Benchmark for C6H14F4HfN2O2 (C2/c)

Volume
- calculated, r2SCAN+rVV10: 9.1 Å³/atom
- experiment: 9.73 Å³/atom (100 K, diffraction)